{"compound": "fcc Ar", "space_group": "Fm-3m", "measured": "band gap 14.2 eV (exciton series limit in absorption and reflection)", "method": "DSH", "calculated electronic band gap [eV]": 14.7}
{"compound": "GaSe2", "space_group": "P1", "system": "+1.6% axial strain in the [100] direction", "method": "PET-OMat-S (machine-learned potential)", "volume per atom [Å^3/atom]": 28}